Simulation summary

Q: What does PET-OMat-S (machine-learned potential) give for Ba2Zn7Tl (P-4m2) (remark: without LO-TO splitting)?
A: The top optical phonon is 150 cm-1.

As measured, TaLiO3 (trigonal, R3c) has a bulk modulus of 126.36 GPa (298 K, Hill average of measured adiabatic single-crystal elastic constants).
Q: What does PET-OMat-S (machine-learned potential) give for TaLiO₃ (Pm3̄m, cubic)?
A: The bulk modulus is 197 GPa.

In experiments on unstrained InPt3 (Pm-3m), the volume is 15.86 Å³/atom (diffraction).
Task: estimate the DFT (PBEsol) result for InPt₃ (I4/mmm, tetragonal) (+2.4% uniaxial strain along [110]).
Answer: volume 16.1 Å³/atom

Task: estimate the r2SCAN meta-GGA result for β1-AlCu₃ (-0.5% uniaxial strain along [111]).
Answer: calculated band gap 0.00 eV